We ran DFT-HSE06 on orthorhombic AuIn (space group Pnma) ([100] axis strained uniaxially by +3.6%) and found that its calculated band gap is 0.00 eV. Measurements on unstrained AuIn (phase not stated) find a band gap of 0 eV (a metal, no gap).

When monoclinic La$_2$YScO$_6$ (space group P2$_1$/c) is calculated with DFT-PBEsol, the volume is 14.0 Å³ per atom.

When tetragonal YBiO$_4$ (space group I4$_1$/amd) is calculated with MGGAC, the mean electron mass is 0.33 electron masses.

We ran MACE-MPA-0 (machine-learned potential) on monoclinic Cu$_2$ZnSiS$_4$ (space group Pc) (-1.5% (001) biaxial strain) and found that its volume is 18.2 Å³ per atom. As measured, unstrained Cu2ZnSiS4 (Pmn21) has a volume of 18.26 Å³/atom (296 K, diffraction).

When Ta2MnIn (space group P4/mmm) is calculated with M06-SX (remark: doubtful), the mean Fermi velocity is 6.361 10⁵ m/s.

We ran MACE-MPA-0 (machine-learned potential) on rhombohedral Hf$_2$Ti$_2$Cr$_3$N$_7$ (space group R3m) (under 6 GPa) and found that its volume is 9.4 Å³ per atom.

We ran DFT-r2SCAN on monoclinic Y$_2$Mn$_2$Ga$_2$B (space group C2/m) and found that its density of states within about 0.2 eV of the Fermi level is 0.577 states/eV per atom.

We ran DFT-r2SCAN on monoclinic Fe$_2$Co$_5$Ni$_5$ (space group C2/m) (+1% (010) biaxial strain) and found that its density of states within about 0.4 eV of the Fermi level is 0.814 states/eV per atom, its spin polarisation near the Fermi level is -67.06 % and its largest spin moment on one atom is 3.006 μB.